[PBE] orthorhombic molybdenum boride Mo₃B (Cmcm): DOS near EF (about ±0.2 eV) = 0.669 states/eV per atom
[HSE06@PBE] orthorhombic strontium chloride (Pnnm), on the lattice of CaCl2: computed lowest direct bandgap = 7.037 eV [experiment: unstrained SrCl2 (Fm-3m): band gap = 7.5 eV (Cl K and L2)]
[PBE+D3(BJ)] hexagonal molybdenum tantalum sulfide Mo₃TaS₈ (P-6m2): E_form = -1.05 eV atom⁻¹
[EAM (force field)] rhombohedral ordered W₀.₈Mo₀.₂ (R-3m), -1% biaxial strain in the (0001) plane (remark: without LO-TO splitting): highest phonon wavenumber at q = 0 (without LO–TO splitting) = 244 cm⁻¹
[PBEsol] tetragonal cupric oxide (P4₂/mmc): DOS near EF (about ±0.2 eV) = 0.552 states/eV per atom, Fermi-surface average of vF = 3.010 10⁵ m/s
[PBE] tetragonal intermetallic MnFe₂Ni₉ (P4/mmm), +0.5% biaxial strain in the (001) plane: computed VBM–CBM gap = 0.00 eV
[vdW-DF] trigonal ordered HfSSe₀.₅Te₀.₅ (P3m1): mean atomic volume = 27.4 A^3/atom
[PBEsol] rhombohedral ordered Mg₀.₅Zn₀.₅O (R3m), +2.4% biaxial strain in the (0001) plane: strain perpendicular to the (0001) plane = -1.757 %
[PET-OMAD-S (machine-learned potential)] tetragonal Tl-2201 (I4/mmm), -1.5% uniaxial strain along [001], other dimensions held: E(ε) − E(0) = 1.349 meV per atom, uniaxial stress (tension positive) = -1.882 GPa
[PBEsol] In5AlN6 (Cm), at 7.5 GPa: distance from nitrogen to the furthest atom in its first coordination sphere = 2.177 Å, volumetric change = -4.582 %
[PBEsol] tetragonal barium tin niobium oxide BaSnNb₂O₆ (P4/mmm), on the lattice of PbSnNb2O6: avg. NN distance rNN = 2.177 Å, mean distance d_avg of the 12 nearest atoms from the Ba site = 2.859 Å
[SCAN] ScIn3N4 (Pm-3m), -1.5% biaxial strain in the (001) plane: computed lowest direct bandgap = 1.274 eV
[HSE06] MoSeTe, sheet (remark: doubtful): electron affinity χ = 3.21 eV
[r2SCAN] cubic YHF (F-43m): lowest q = 0 optical phonon frequency ν_opt (minus sign if imaginary) = 300.1 cm⁻¹
[PBEsol] rhombohedral Na₂FCl (R-3m): cell length a = 3.621 Å, c-axis lattice parameter = 17.90 Å, density ρ = 2.461 g/cc, avg. NN distance rNN = 2.508 Å
[GLLB-SC] demicheleite-(Br) (BiSBr) (Pnma), +3% biaxial strain in the (100) plane: computed VBM–CBM gap = 3.30 eV [experiment: unstrained BiSBr (SbSI type, Pnma): band gap = 1.88 eV]
[PBE] SnSSe, 2D slab (remark: doubtful): IP = 6.41 eV
[PBE+D3(BJ)] As2Se3 (C2/m), +1% biaxial strain in the (100) plane: lowest q = 0 optical phonon frequency ν_opt (minus sign if imaginary) = 51.02 cm⁻¹
[PBEsol] Hf2Zr5N7 (C2/m), C2/m order with 48% unlike pairs: mean atomic volume = 11.7 A^3/atom
[HSE06@PBE] cubic double perovskite Sr₂GaSbO₆, +1% biaxial strain in the (110) plane: computed VBM–CBM gap = 2.61 eV [experiment: unstrained Sr2GaSbO6 (I4/m): band gap = 3.52 eV (powder, 295 K, diffuse reflectance)]
[r2SCAN] platinum diselenide, 2D slab: IP = 5.95 eV
[PBE] Ga2Al3As5 (R3m): computed VBM–CBM gap = 0.86 eV
[PBEsol] orthorhombic tantalum niobium nitride TaNb₂N₃ (Immm): mean atomic volume = 10.6 A^3/atom
[PBE] tetragonal manganese gallium aluminum germanide Mn₂GaAl₂Ge (P4mm), -1.6% biaxial strain in the (001) plane: cell length a = 3.811 Å, c-axis lattice parameter = 6.080 Å, density ρ = 5.758 g/cc, avg. NN distance rNN = 2.561 Å, minimum first-shell coordination distance d_min of Ga = 2.567 Å, distance from gallium to the furthest atom in its first coordination sphere = 2.696 Å
[LDA] cubic intermetallic MnPd (Pm-3m): DOS near EF (about ±0.4 eV) = 0.658 states/eV per atom, maximum atom-resolved spin moment = 3.502 Bohr magnetons [experiment: MnPd (CuAuI type, P4/mmm): ordered moment = 4.4 μB (for Mn, 298 K, neutron diffraction)]
[PBE] orthorhombic MnPd₃SiGe (Pnma): mean atomic volume = 14.7 A^3/atom
[r2SCAN] tetragonal ordered Ge₀.₅Si₂.₅N₄ (I-4): lowest q = 0 optical phonon frequency ν_opt (minus sign if imaginary) = 231.8 cm⁻¹, average ε∞ = 4.516, static refractive index n(0) averaged over directions = 2.125, birefringence Δn (ne − no) = 0.002
[PBE] tetragonal strontium manganese phosphide SrMnP₂ (P4/nmm) (remark: not the ground state): DOS near EF (about ±0.2 eV) = 0.819 states/eV per atom, maximum atom-resolved spin moment = 1.878 Bohr magnetons
[PBE] orthorhombic cesium copper chloride CsCuCl₂ (Cmcm): E_form = -1.21 eV atom⁻¹
[PBEsol] monoclinic TiPt₃Si₃Ge (Pm), +1% uniaxial strain along [010]: DOS near EF (about ±0.2 eV) = 0.543 states/eV per atom
[PBE+D3(BJ)] rhombohedral dicalcium nitride (R-3m): DOS near EF (about ±0.2 eV) = 0.312 states/eV per atom, Fermi-surface average of vF = 4.437 10⁵ m/s
[PBE0@PBE] rhombohedral ordered ZnIn₁.₅Al₀.₅O₄ (R-3m): computed VBM–CBM gap = 4.02 eV